First-principles data

DyHoFeSn2 in C2/m / DFT-PBE / mean atomic volume: 23.8 Å³/atom
CdB2TiO6 in R-3 / MACE-MPA-0 (machine-learned potential) / mean atomic volume: 10.5 Å³/atom
TiMoN2 in P3m1, -3% biaxial strain in the (10-10) plane / DFT-PBEsol / mean atomic volume: 9.3 Å³/atom
diarsenic trioxide (As2O3) in P-3m1 / DFT-r2SCAN / mean atomic volume: 11.6 Å³/atom [observed: As2O3 (P21/c): volume 16.56 Å³/atom (diffraction)]
ordered Hf0.5Zr0.5O2 in Pmmn / DFT-PBE / mean atomic volume: 11.4 Å³/atom
Sc3In2AlN6 in C2/m, -1.6% equibiaxial strain in (001) / MACE-MPA-0+D3(BJ) (machine-learned potential) / mean atomic volume: 11.0 Å³/atom
TiW in Cmmm, +1% biaxial strain in the (001) plane / revPBE / mean atomic volume: 16.6 Å³/atom
CaZnFe4O8 in R3m, -3% uniaxial strain along [1-100] / SevenNet-0 (machine-learned potential) / mean atomic volume: 11.7 Å³/atom
AuAg2PdIn in R3m, -1.2% equibiaxial strain in (0001) / DFT-r2SCAN / mean atomic volume: 17.7 Å³/atom
ordered In0.5Al0.5N in P-6m2 / SCAN / mean atomic volume: 12.6 Å³/atom
Co3Cu2 in P-3m1, under uniaxial strain of +1.2% in the [0001] direction / MACE-MPA-0 (machine-learned potential) / mean atomic volume: 11.4 Å³/atom
Fe7Ru in P-6m2, at 4 GPa / DFT-PBEsol / mean atomic volume: 10.2 Å³/atom
AgIn in P4/mmm / DFT-PBE / mean atomic volume: 21.3 Å³/atom
NaY2ScS4 in C2/m, under uniaxial strain of -3% in the [010] direction / DFT-PBE / mean atomic volume: 20.3 Å³/atom
PbSnO2 in R3m, -1.5% equibiaxial strain in (0001) / PET-MAD-S 1.6 (machine-learned potential) / mean atomic volume: 18.1 Å³/atom
rock salt zinc(II) oxide / DFT (LDA) / mean atomic volume: 9.3 Å³/atom [observed: ZnO (P63mc): volume 11.90 Å³/atom (298 K, diffraction)]
AuCuSn2 in P3m1 / DFT-PBEsol / mean atomic volume: 20.3 Å³/atom
Sn3Sb4 in P63/m / DFT-PBE / mean atomic volume: 40.0 Å³/atom
HfGeSi4N8 in R3m / DFT (LDA) / mean atomic volume: 9.3 Å³/atom
ordered In0.5Al1.5O3 in R3 / DFT-r2SCAN / mean atomic volume: 9.4 Å³/atom
Hf2TiIrSi4 in Pm, under uniaxial strain of -0.75% in the [010] direction / DFT-PBEsol / mean atomic volume: 15.4 Å³/atom
Ni4AuCuSn2 in R-3m / PET-OMat-S (machine-learned potential) / mean atomic volume: 14.1 Å³/atom
aluminium tantalate (AlTaO4) in P-4m2, at 3 GPa / DFT-PBEsol / mean atomic volume: 9.6 Å³/atom [observed: AlTaO4 (C2/m) at ambient pressure: volume 11.73 Å³/atom (diffraction)]
In5N2P3 in Imm2 / DFT-PBEsol / mean atomic volume: 20.8 Å³/atom
GeSnSTe in P4/mmm / MACE-MPA-0 (machine-learned potential) / mean atomic volume: 26.4 Å³/atom
CSi9 in I-4m2 / GFN1-xTB (tight binding) / mean atomic volume: 19.4 Å³/atom
TaSi2C3 in P3m1 / MACE-MPA-0 (machine-learned potential) / mean atomic volume: 11.8 Å³/atom
MnP-type nickel monosilicide in Pnma, at 6 GPa / PET-OMat-S (machine-learned potential) (remark: doubtful: it relaxed to a cell whose proportions differ from the given one's by over 8%) / mean atomic volume: 11.7 Å³/atom [observed: NiSi (Pnma) at ambient pressure: volume 12.15 Å³/atom (diffraction)]
SnGeSi2O8 in Pmmm / PET-OMat-S (machine-learned potential) / mean atomic volume: 9.7 Å³/atom
ZrPt6Si6 in P6/mmm, at 10 GPa / DFT-PBEsol / mean atomic volume: 14.7 Å³/atom
InGa2AlP4 in Pm, under uniaxial strain of -1% in the [001] direction / GFN1-xTB (tight binding) / mean atomic volume: 22.8 Å³/atom
K2NaAlAs2 in Ibam / DFT-PBE / mean atomic volume: 28.0 Å³/atom